Calculated properties

formula	symmetry	case	functional	remark	result	experimental value
Ta3Cr2Mo4	P-3m1	+2.25% uniaxial strain along [1-100]	DFT (r2SCAN)	-	volume 16 Å³ per atom	-
ordered Na2AgI2.5Cl0.5	C2/m, #12	-	hybrid DFT (HSE06)	-	ΔE_f -1.2 eV atom⁻¹	-
In6AlAs6Bi	R3m	-	SevenNet-l3i5 (machine-learned potential)	without LO-TO splitting	highest optical phonon frequency at Γ 260 cm^-1	-
RbMg4Sb3 (rubidium magnesium antimonide)	P4/mmm, #123	+1% uniaxial strain along [001]	AM05	-	effective mass of electrons 0.38 m_0	-
In5Ga2P6As	R3m, #160	-	SevenNet-l3i5 (machine-learned potential)	-	ΔE_f -0.2 eV atom⁻¹	-
Rh-Cu compound RhCu7	Fm-3m, #225	-1% biaxial strain in the (001) plane	DFT (LDA)	-	volume 11 Å³ per atom	-
CoPtNi2Si5 (cobalt platinum nickel silicide)	P3m1, #156	-	r2SCAN+rVV10	-	near-Fermi-level density of states (DOS, window half-width ≈ 0.2 eV) 0.358 states/eV per atom	-
Hf-Pt compound Hf3Pt	Pm-3n, #223	-	DFT (r2SCAN)	-	ρ_calc 15.59 g cm⁻³; average nearest-neighbor distance ⟨d_NN⟩ 2.769 Å; lattice constant a 5.379 Å; average distance from the Hf site to its 14 nearest neighbors 3.126 Å	-
Mn5P3 (manganese phosphide)	I4/mcm, #140	-	MACE-MPA-0 (machine-learned potential)	-	ΔE_f -0.5 eV atom⁻¹	-
ordered In0.6Al0.4P0.8As0.2	Imm2, #44	-	hybrid DFT (HSE06)	doubtful: it includes the strain energy of another functional's geometry	ΔE_f -0.5 eV atom⁻¹	-
C6H4Br2O2S	Pc, #7	-1% biaxial strain in the (001) plane	HSE06+D3(BJ)	-	computed direct band gap 4.158 eV; direction-averaged hole mass m_h (harmonic mean) 3.967 m_0	-
FeSi-type RhSn	-	at 3 GPa	PET-OMAD-S (machine-learned potential)	-	volume 17 Å³ per atom	RhSn (P213) at ambient pressure: volume = 16.92 Å³/atom (diffraction)
VMnCoGe (vanadium manganese cobalt germanide)	P4mm, #99	-	DFT-PBEsol	-	near-Fermi-level density of states (DOS, window half-width ≈ 0.2 eV) 0.831 states/eV per atom; average electron speed at the Fermi level 2.035 10⁵ m/s; Voigt–Reuss–Hill shear modulus 90.26 GPa; Hill Young's modulus E_H 240.3 GPa; C11 333.0 GPa; C12 211.4 GPa	-
ordered Sn0.5Si2.5N4	Pm, #6	+4.5% shear strain between [010] and [001]	hybrid DFT (HSE06)	-	computed direct band gap 4.811 eV; median energy of optical transitions 11.11 eV; energy difference ΔE with respect to the unstrained lattice 6.548 meV atom⁻¹; shear stress 4.133 GPa	-
CdS	P3m1	-	DFT (r2SCAN)	-	computed direct band gap 1.566 eV	CdS (P63mc): band gap = 2.42 eV (bulk)
monoclinic AgCNS	-	+2.25% shear strain between [100] and [010]	hybrid DFT (HSE06)	-	computed direct band gap 3.821 eV	-
Mn-Co-Fe compound MnCo2Fe8	C2/m, #12	-	DFT-PBEsol	-	average distance from the Fe site to its 12 nearest neighbors 2.541 Å	-
Zn3Se2Te	I-4m2, #119	-	LAK	-	effective mass of electrons 0.13 m_0	-
LaTiO3 (lanthanum titanium oxide)	Imma, #74	-	DFT (r2SCAN)	-	volume 12 Å³ per atom	LaTiO3 (Pm-3m): volume = 12.05 Å³/atom (diffraction)
Cs2Na2HfTe4 (cesium sodium hafnium telluride)	C222, #21	-	PBE0	-	computed direct band gap 3.603 eV	-
CdAuF5 (cadmium gold fluoride)	P-1, #2	-	SevenNet-0 (machine-learned potential)	-	volume 18 Å³ per atom	-
Co-Ni compound CoNi2	Cmcm, #63	-	DFT-PBEsol	-	lattice constant a 3.491 Å; lattice parameter b 10.35 Å; c 3.452 Å; ρ_calc 9.387 g cm⁻³; average nearest-neighbor distance ⟨d_NN⟩ 2.427 Å	-
Zr2TiPtSe8 (zirconium titanium platinum selenide)	P2/m, #10	at 4 GPa	r2SCAN+D3(BJ)	-	longest center-to-vertex distance in the Zr coordination polyhedron 2.664 Å; relative change in volume ΔV/V_0 -8.636 %	-
ScCuHf2N4 (scandium copper hafnium nitride)	Cmcm, #63	-	hybrid DFT (HSE06)	-	computed direct band gap 1.353 eV; direction-averaged hole mass m_h (harmonic mean) 0.866 m_0	-
W-Pt-Sn compound WPt6Sn	P4/mmm, #123	-	SCAN+rVV10	-	near-Fermi-level density of states (DOS, window half-width ≈ 0.2 eV) 0.765 states/eV per atom	-
Hg8Ge (mercury germanide)	I4/mmm, #139	-	PET-MAD-S 1.6 (machine-learned potential)	-	volume 25 Å³ per atom	-
MgPb2Sn2S5 (magnesium lead tin sulfide)	R3m, #160	-	DFT-PBEsol	-	volume 23 Å³ per atom	-
Hf3Co8Au	R3m	-	DFT-PBEsol	-	computed E_g 0.0 eV	-
PbMgSn3Se2Te3	Amm2, #38	+1% biaxial strain in the (001) plane	DFT (r2SCAN)	-	lattice constant a 6.270 Å; lattice parameter b 6.272 Å; c 31.05 Å; ρ_calc 6.138 g cm⁻³; average nearest-neighbor distance ⟨d_NN⟩ 2.931 Å; shortest Sn nearest-neighbour distance 2.801 Å	-
Co-Pt-Pd-Ni compound Co2Pt2PdNi	P4mm, #99	-	DFT-PBEsol	-	volume 13 Å³ per atom	-
HfFePb2O6	Fm-3m	-	DFT (r2SCAN)	-	ΔE_f -2.0 eV atom⁻¹	-
CsZn4Bi2As (cesium zinc bismuth arsenide)	P4/mmm, #123	-	PET-OMat-S (machine-learned potential)	doubtful: the cell is unstable against strain in DFT	C44 14.83 GPa; Hill-averaged Poisson ratio 0.264; speed of sound (longitudinal, polycrystalline) 2.591 km s⁻¹; shear sound speed (polycrystalline) 1.467 km s⁻¹; Θ_D (elastic) 158.3 K	-